Simulation summary

With GFN1-xTB (tight binding), we obtain for W7Ru (No. 229) (+0.8% uniaxial strain along [111]) a volume per atom of 16.9 Å³ per atom. With MACE-MPA-0+D3(BJ) (machine-learned potential), we obtain for beta-AlGaO3 (No. 12) (+1.5% uniaxial strain along [010]) a strain energy Es of 1.912 meV/atom and a σ_uniaxial (tensile > 0) of 4.036 GPa. Calculations on Ni2Co3Si10 (No. 166) (-1% uniaxial strain along [1-100]) with PET-OMat-S (machine-learned potential) yield a volume per atom of 12.9 Å³ per atom. With MACE-MPA-0 (machine-learned potential), we obtain for VSi4C5 (Imm2) a bulk elastic modulus of 194 GPa. Calculations on Ni4PtFe3 (No. 166) with MACE-MPA-0 (machine-learned potential) yield a formation energy per atom of -0.05 eV per atom. Calculations on HgCd5Se3Te3 (No. 8) (+0.5% uniaxial strain along [100]) with DFT-PBEsol yield a theoretical energy band gap of 0.00 eV. Calculations on WSiC2 (No. 186) (-2% biaxial strain in the (0001) plane) with MACE-MPA-0 (machine-learned potential) yield a minimum optical phonon frequency ω_min at the Γ point (imaginary modes negative) of 66.19 1/cm. Calculations on Mg2Si (Fm-3m) with PBE0@PBE yield a theoretical min. direct gap of 3.202 eV. In experiments on it, the smallest direct gap is 2.17 eV. With DFT-PBE, we obtain for Hg3Co4MgLi8 (No. 111) a largest atomic spin magnetic moment of 1.530 Bohr magnetons. With r2SCAN0+D4, we obtain for cubic silver oxide a theoretical min. direct gap of 2.146 eV. As measured, it has a band gap of 1.35 eV (approximate). With MACE-MPA-0 (machine-learned potential), we obtain for GaScSi2O7 (No. 5) (remark: without LO-TO splitting) a highest Γ-point phonon frequency of 1086 1/cm. Calculations on praseodymium cuprate (No. 139) with DFT-PBEsol yield a largest atomic spin magnetic moment of 1.688 Bohr magnetons. Measurements on it find an ordered moment of 0.4 μB (for Cu, neutron scattering). With rigid-ion Morse (force field), we obtain for ZnMgO2 (No. 156) (+2% biaxial strain in the (0001) plane, other dimensions held) a strain energy Es of 8.849 meV/atom and an average in-plane stress (tensile positive) of 5.708 GPa. Calculations on MgCaAsI (No. 25) with PET-MAD-S 1.6 (machine-learned potential) yield a minimum optical phonon frequency ω_min at the Γ point (imaginary modes negative) of 45.32 1/cm. Calculations on MoNbAs4 (No. 8) (-1.2% uniaxial strain along [010]) with DFT-r2SCAN yield a DOS within ~0.2 eV of EF of 0.450 states/eV per atom, a strain energy Es of 1.270 meV/atom and a σ_uniaxial (tensile > 0) of -1.975 GPa. Calculations on Sn6Cu5Au (No. 12) with DFT-PBEsol yield a lattice constant a of 21.61 angstrom, a b lattice parameter of 4.150 angstrom, a c lattice constant of 5.099 angstrom, a density ρ of 8.911 g/cm3, a mean nearest-neighbour (NN) spacing of 2.612 angstrom and a β (conventional cell) of 90.28 °. Calculations on MoWSe4 (No. 51) (+1% biaxial strain in the (100) plane) with PBE+D3(BJ) yield a static dielectric constant κ of 14.1. With DFT-PBEsol, we obtain for WSnLi2O6 (No. 83) a theoretical energy band gap of 2.24 eV. Calculations on GaAl2N3 (Cm) with DFT-PBE yield a lattice constant a of 11.57 angstrom, a b lattice parameter of 3.158 angstrom, a c lattice constant of 7.475 angstrom, a density ρ of 4.168 g/cm3, a mean nearest-neighbour (NN) spacing of 1.911 angstrom and a β (conventional cell) of 104.9 °. Calculations on a nanosheet of zirconium disulfide with GFN1-xTB (tight binding) yield a minimum optical phonon frequency ω_min at the Γ point (imaginary modes negative) of 164.2 1/cm. Calculations on zinc-blende indium phosphide (+2% biaxial strain in the (001) plane) with PET-OMat-S (machine-learned potential) yield a minimum optical phonon frequency ω_min at the Γ point (imaginary modes negative) of 274.3 1/cm. Calculations on HfTi2Sr3O9 (No. 123) (+2.25% biaxial strain in the (001) plane, other dimensions held) with DFT-PBE yield an average in-plane stress (tensile positive) of 8.022 GPa. Calculations on Nb4TiN5 (I4/mmm) (+0.5% biaxial strain in the (100) plane) with DFT-r2SCAN yield a theoretical energy band gap of 0.00 eV. Calculations on Ca3CTe (No. 221) (-1.5% uniaxial strain along [001]) with DFT-PBEsol yield a volume per atom of 24.1 Å³ per atom. With DFT-r2SCAN, we obtain for a nanosheet of Hf2N2ClBr (remark: doubtful) an ionization potential (IP) of 6.85 eV. Calculations on Cu3PS2Se2 (No. 5) with DFT-PBEsol yield a lattice constant a of 11.65 angstrom, a b lattice parameter of 5.288 angstrom, a c lattice constant of 5.302 angstrom, a density ρ of 5.032 g/cm3, a mean nearest-neighbour (NN) spacing of 2.206 angstrom and a β (conventional cell) of 116.3 °. With HSE06@PBE, we obtain for SnCdCs2Br5Cl (No. 38) (at 2 GPa) a theoretical min. direct gap of 1.846 eV. With HSE03, we obtain for Hf3Sr4O10 (No. 139) a theoretical energy band gap of 4.97 eV. Calculations on B2 YZn (Pm-3m) (+2% biaxial strain in the (111) plane) with PET-MAD-S 1.6 (machine-learned potential) yield a volume per atom of 23.4 Å³ per atom. Experiment gives unstrained YZn (Pm-3m) a volume of 22.56 Å³/atom (diffraction). With BLYP, we obtain for Zr2PbBaO6 (No. 38) a theoretical min. direct gap of 3.375 eV. Calculations on Ni12ScLuP7 (No. 174) with DFT-PBE yield a formation energy per atom of -0.77 eV per atom. Calculations on InScN2 (No. 166) (-2% biaxial strain in the (0001) plane) with DFT-PBE yield a minimum optical phonon frequency ω_min at the Γ point (imaginary modes negative) of 131.8 1/cm and a mean electronic dielectric constant ε∞ of 9.021.